Simulation summary

Q: What does PBE give for MnAuSb (P4/nmm)?
A: The density of states within about 0.4 eV of the Fermi energy is 0.536 states/eV per atom and the largest local spin magnetic moment μ_spin is 2.995 Bohr magnetons.
Experiment gives MnAuSb (F-43m) an ordered moment of 4.2 μB (for Mn).

Q: What does LDA give for TaW2MoSi8 (P2/m)?
A: The density of states within about 0.4 eV of the Fermi energy is 0.236 states/eV per atom.

Task: estimate the LDA result for MoCrBi4 (C2, no. 5) (+3% uniaxial deformation along [001]) (remark: doubtful: the run may have ended in a false, metastable or unconverged electronic or spin state).
Answer: density of states within about 0.4 eV of the Fermi energy 1.359 states/eV per atom and largest local spin magnetic moment μ_spin 0.000 Bohr magnetons

Task: estimate the PW91 result for filled skutterudite LaFe4Sb12 ((111) plane strained biaxially by +2.25%).
Answer: density of states within about 0.4 eV of the Fermi energy 0.370 states/eV per atom